Simulation summary

* Al₂TeSe [R3m, no. 160]: PBE+D3(BJ) density 3.942 g cm⁻³, mean nearest-neighbour (NN) spacing 2.549 Å, lattice constant a 3.903 Å, average of the 4 shortest interatomic distances from the Al site 2.565 Å
* Pt₂GeSi [P2₁, no. 4]: MACE-MPA-0 (machine-learned potential) (remark: doubtful) B_0 158 GPa
* AlBN₂ [P4̄m2, no. 115], (100)-plane biaxial strain: +2%: PBE (remark: doubtful) harmonic mean of the directional hole effective masses 0.723 m_e
* ZnTaO₃ [Pm3̄m, no. 221]: SCAN N(E) within ~0.2 eV of E_F 0.348 states/eV per atom
* KBiAlTaO₆ [P4mm, no. 99]: PBE (remark: doubtful) electron effective mass 0.43 m_e
* InGa₂N₃ [Cm, no. 8], (100)-plane biaxial strain: -1%: PBE harmonic mean of the directional hole effective masses 0.198 m_e, ΔE vs. the undeformed cell 2.947 meV atom⁻¹, average in-plane stress (tensile positive) -3.511 GPa
* Mo₉PtCoCu [P4mm, no. 99]: PBEsol mean atomic volume 14.5 A^3/atom
* K2MnF4 [I4/mmm]: r2SCAN computed E_g 2.88 eV
* W₂Se₃Te, freestanding sheet, uniaxially strained in-plane by +2.25%, normal to a shortest lattice vector: r2SCAN (remark: doubtful) EA 4.01 eV
* WMo₃Te₈ [Pm, no. 6]: MACE-MPA-0 (machine-learned potential) (remark: doubtful: it includes the strain energy of another functional's geometry) formation energy from the elements -0.24 eV atom⁻¹
* CaAgGaSb₂ [P3m1, no. 156], (0001) biaxial strain, ε_∥ = +2%, ε_⊥ = 0: PBEsol mean nearest-neighbour (NN) spacing 2.815 Å, shortest Ca–X distance (X in the first shell) 3.157 Å, distance from calcium to the furthest atom in its first coordination sphere 4.001 Å
* AgCu₅Sb₂ [Amm2, no. 38], (001)-plane biaxial strain: -1%: PBE mean atomic volume 16.2 A^3/atom
* Nb₅Mo₃ [R32, no. 155]: LDA (remark: doubtful) N(E) within ~0.2 eV of E_F 1.103 states/eV per atom
* CuPt-ordered InGaAs₂ [R3m, no. 160], (0001) biaxial strain, ε_∥ = +2%, ε_⊥ = 0: MACE-MPA-0 (machine-learned potential) (remark: without LO-TO splitting) top zone-centre optical mode 227 cm⁻¹
* MoTe2, sheet, +0.5% biaxial strain in its plane: LDA VBM depth below vacuum 5.17 eV
* CdHgSeTe [R3m]: PBE+D3(BJ) formation energy from the elements -0.27 eV atom⁻¹
* tetragonal Nb₄N₃, (001)-plane biaxial strain: +3%: PBEsol relative change in the (001) interplanar spacing -1.293 %
* AuGaF₄ [Cmmm, no. 65]: PBE+D3(BJ) (remark: doubtful) lattice parameter b 7.979 Å, mean nearest-neighbour (NN) spacing 2.001 Å
* scandium oxide (Sc₂O₃) [P6/mmm, no. 191]: PET-OMat-S+D3(BJ) (machine-learned potential) mean atomic volume 14.8 A^3/atom [observed: Sc2O3 (Ia-3): volume 11.96 Å³/atom (diffraction)]
* dinickel germanide (Ni₂Ge) [P6₃/mmc, no. 194]: LDA N(E) within ~0.2 eV of E_F 0.634 states/eV per atom
* LaGdCuO₄ [Cmcm, no. 63]: r2SCAN N(E) within ~0.4 eV of E_F 0.115 states/eV per atom, spin polarisation in the vicinity of the Fermi level 2.98 %, largest local magnetic moment (spin contribution) 6.837 Bohr magnetons
* CsCl-type CuZr: PBEsol mean carrier speed at the Fermi energy 2.975 10⁵ m/s
* CrMnTe₂ [Pmma, no. 51], initial space group: Pmma: PBEsol N(E) within ~0.2 eV of E_F 0.659 states/eV per atom, spin polarisation in the vicinity of the Fermi level -9.11 %, largest local magnetic moment (spin contribution) 3.532 Bohr magnetons
* Ge2SbAlTe5 [P3m1]: LDA mean atomic volume 26.6 A^3/atom